DFT results

In experiments on PtSe2 (1T trilayer, P-3m1), the band gap is 0.0 eV (few layers, film, 3 layers, 20 K, scanning tunneling spectroscopy). Within PBE+D3(BJ), a 2D sheet of 1T-PtSe2 [P-3m1] (4 layers) is found to have a calculated energy gap of 0.00 eV.